Simulation summary

Q: What does r²SCAN give for Sc2AlN3 (space group I4/mmm)?
A: The incompressibility is 219 GPa.

Q: What does PBE+D3(BJ) give for an iodine-on-sulfur substitution (next to 3 Ta) in trigonal TaMoS2Se2 (space group P3m1, No. 156) (1 in 8)?
A: The energy of substitution is 0.50 eV.

Q: What does SCAN give for a neutral aluminum-site vacancy (next to 4 P) in orthorhombic ordered AlP0.75As0.25 (space group Amm2, No. 38) (under -1.2% of biaxial strain in the (001) plane, 32-atom cell, from the pure elements) (remark: doubtful: it includes the strain energy of another functional's geometry)?
A: The formation energy E_f is 5.55 eV.

Task: estimate the PBE+D3(BJ) result for monoclinic Ta3VSe8 (space group C2/m, No. 12).
Answer: calculated E_gap 0.00 eV

Task: estimate the PBE+D3(BJ) result for an isolated sheet of monoclinic Ta2PdS6 (space group C2/m, No. 12) (1 layer) (remark: doubtful: the k-mesh, or the interpolation on it, may be too coarse).
Answer: density of electronic states g(E) within roughly 0.2 eV on either side of the Fermi level 0.153 states/eV per atom

Task: estimate the GGA-PBEsol result for the (010) surface of PtPdSi2 (space group Pmc21) (18.0 Å film).
Answer: surface formation energy 2.26 J/m²

Q: What does GGA-PBEsol give for an antimony-on-silicon substitution (site 2 of 2) in monoclinic SnSi2N4 (space group P21/m, No. 11) (1 in 8)?
A: The energy of substitution is 5.77 eV.

Task: estimate the GGA-PBE result for the (11-20) surface of LaI (space group P63/mmc) (8.0 Å film).
Answer: vacuum work function 2.38 eV

Q: What does PBE+D3(BJ) give for a germanium-on-antimony substitution in orthorhombic Al3As2Sb (space group Imm2, No. 44) (1 in 5) (remark: doubtful: it includes the strain energy of another functional's geometry)?
A: The energy of substitution is 0.89 eV.

Task: estimate the r²SCAN result for a neutral tellurium-site vacancy (next to 2 Al and 2 Cd) in orthorhombic AgCd2AlTe4 (space group Pmm2, No. 25) (32-atom cell) (remark: doubtful: the average over energy may be far from the value at the Fermi level itself, and can even change the other way).
Answer: density of electronic states g(E) within roughly 0.4 eV on either side of the Fermi level 0.027 states/eV per atom

Task: estimate the GGA-PBE result for the orthorhombic Ga2AlN3 (010) surface (space group Imm2, No. 44) (14.2 Å film).
Answer: calculated direct band gap 2.218 eV
Measurements on Ga2AlN3 (alloy, P63mc) find a band gap of 4.09 eV (film, photoluminescence peak).

Q: What does GGA-PBEsol give for a neutral interstitial nitrogen atom in hexagonal Pt2Sn3 (space group P63/mmc, No. 194) (30-atom cell)?
A: The largest displacement magnitude among host-lattice atoms is 0.300 Å.

Task: estimate the DFT-LDA result for Ta substituting for Mo in HfMoSe3Te (space group P3m1) (1 in 4).
Answer: density of electronic states g(E) within roughly 0.4 eV on either side of the Fermi level 0.525 states/eV per atom

Q: What does GGA-PBE give for the (101) surface of theta-Al2Cu (space group I4/mcm) (3.8 Å film)?
A: The vacuum work function is 4.43 eV.

Task: estimate the GGA-PBE result for a neutral B interstitial in B2 AuZn (space group Pm-3m) (32-atom cell, Au-rich).
Answer: formation energy E_f 2.50 eV

Q: What does GGA-PBE give for orthorhombic PtGe?
A: The density of electronic states g(E) within roughly 0.2 eV on either side of the Fermi level is 0.248 states/eV per atom.